Computed values

HSE predicts that the P_S defect (next to 2 Ca and 4 Ge) in orthorhombic Ca3GeS4 [Pmm2] (1 out of 16) has a theoretical maximum gap around the Fermi energy of 1.850 eV and a theoretical E_LUMO − E_HOMO of 0.000 eV.
HSE06+D3(BJ) predicts that the Br_S defect (site 2 of 2) in orthorhombic SeS [P2_12_12_1] (1 out of 16) has a theoretical maximum gap around the Fermi energy of 1.503 eV, a theoretical E_LUMO − E_HOMO of 1.503 eV, a total spin magnetic moment of the cell of 1 Bohr magnetons and a largest atomic spin magnetic moment of 0.429 Bohr magnetons.
r²SCAN0 predicts that the Hf_V defect (site 1 of 3) in monoclinic V5S8 [C2/m] (1 out of 10) has a theoretical maximum gap around the Fermi energy of 0.828 eV, a theoretical E_LUMO − E_HOMO of 0.828 eV, a total spin magnetic moment of the cell of 17 Bohr magnetons and a largest atomic spin magnetic moment of 2.106 Bohr magnetons.
HSE gives the Cd_Zn defect in orthorhombic Mg2ZnSSe2 [Cmc2_1] (1 out of 8) a theoretical maximum gap around the Fermi energy of 3.437 eV and a theoretical E_LUMO − E_HOMO of 3.437 eV.
LAK gives the Zr_Sc defect in monoclinic ScO2 [C2/m] (1 out of 8) a theoretical maximum gap around the Fermi energy of 1.578 eV and a theoretical E_LUMO − E_HOMO of 0.000 eV.
HSE gives Cd3ZnSe2Te2 [Pmm2] a theoretical maximum gap around the Fermi energy of 1.347 eV and a theoretical E_LUMO − E_HOMO of 1.347 eV.
HSE predicts that the Na_i^0 defect in monoclinic Na2UTe2O10 [C2/m] (supercell size: 30 atoms) (remark: doubtful: the run may have ended in a false, metastable or unconverged electronic or spin state) has a theoretical maximum gap around the Fermi energy of 3.276 eV, a theoretical E_LUMO − E_HOMO of 0.000 eV, a total spin magnetic moment of the cell of 0.000 Bohr magnetons and a largest atomic spin magnetic moment of 0.002 Bohr magnetons.
r²SCAN predicts that the Sb_Se defect in a sheet of CrSeBr (1 out of 12) has a theoretical maximum gap around the Fermi energy of 0.262 eV and a theoretical E_LUMO − E_HOMO of 0.262 eV.
HSE predicts that the Mg_Ge defect in stannite Cu2CdGeSe4 [I-42m] (1 out of 5) has a theoretical maximum gap around the Fermi energy of 0.845 eV and a theoretical E_LUMO − E_HOMO of 0.000 eV. When undoped Cu2CdGeSe4 (stannite, I-42m) is measured, the band gap is 1.29 eV (300 K, indirect).
DD-RSH-CAM gives Na substituting for Sn in Ca2SnO4 [Pbam] (1 in 4) a theoretical maximum gap around the Fermi energy of 1.664 eV, a theoretical E_LUMO − E_HOMO of 1.137 eV, a total spin magnetic moment of the cell of 3 Bohr magnetons and a largest atomic spin magnetic moment of 0.877 Bohr magnetons. In the lab, undoped Ca2SnO4 (Pbam) shows a band gap of 5.05 eV.
HSE gives orthorhombic Zn3Sn2O7 [Cmc2_1] a theoretical maximum gap around the Fermi energy of 2.994 eV and a theoretical E_LUMO − E_HOMO of 2.994 eV.
r²SCAN0 gives the Fe_Se defect (site 1 of 2) in ε-InSe [P-6m2] (6.25% Fe substitution) a theoretical maximum gap around the Fermi energy of 0.713 eV, a theoretical E_LUMO − E_HOMO of 0.000 eV, a total spin magnetic moment of the cell of 4 Bohr magnetons and a largest atomic spin magnetic moment of 3.456 Bohr magnetons. When undoped InSe (P-6m2) is measured, the band gap is 1.31 eV (4 K, near-band-edge photoluminescence peak).